DFT results

CoGaAl (Pnma) | r2SCAN | ρ_a(300 K) 24 μΩ cm | b-axis resistivity at 300 K 11 μΩ cm | c-axis resistivity at 300 K 30 μΩ cm
NiAs-type NiBi (P63/mmc) | PBEsol with spin–orbit coupling | ρ_a(300 K) 12 μΩ cm | c-axis resistivity at 300 K 16 μΩ cm
BaNiSn3 (I4mm) | r2SCAN | ρ_a(300 K) 19 μΩ cm | c-axis resistivity at 300 K 27 μΩ cm
ScCu2Si2 (I4/mmm) | r2SCAN | ρ_a(300 K) 9.4 μΩ cm | c-axis resistivity at 300 K 11 μΩ cm
Sc3RuPt2Ga3 (P-62m) | r2SCAN | ρ_a(300 K) 50 μΩ cm | c-axis resistivity at 300 K 78 μΩ cm
KCu2Se2 (I4/mmm) | r2SCAN | ρ_a(300 K) 33 μΩ cm | c-axis resistivity at 300 K 240 μΩ cm
Y5GaSe4 (I4/m) | r2SCAN | ρ_a(300 K) 30 μΩ cm | c-axis resistivity at 300 K 24 μΩ cm
tr3-CaSi2 | r2SCAN | ρ_a(300 K) 50 μΩ cm | c-axis resistivity at 300 K 32 μΩ cm [experiment: resistivity 33.2 μΩ cm (3-layer polytype, polycrystal, 273 K)]
Zr5C4N (R-3m) | r2SCAN | ρ_a(300 K) 18 μΩ cm | c-axis resistivity at 300 K 32 μΩ cm
CaNi2Zn3 (P6/mmm) | r2SCAN | ρ_a(300 K) 28 μΩ cm | c-axis resistivity at 300 K 9.8 μΩ cm
HfAu3 (Pmmn) | r2SCAN | ρ_a(300 K) 22 μΩ cm | b-axis resistivity at 300 K 15 μΩ cm | c-axis resistivity at 300 K 35 μΩ cm
ErZn2 (Imma) | r2SCAN | ρ_a(300 K) 22 μΩ cm | b-axis resistivity at 300 K 30 μΩ cm | c-axis resistivity at 300 K 36 μΩ cm